DFT results

Crystal, Symmetry, Functional, Average volume per atom [Å^3/atom], experimental value
tetragonal LaAlO3, I4/mcm, GGA-PBE, 11.1, LaAlO3 (Pm-3m): volume 11.11 Å³/atom (diffraction)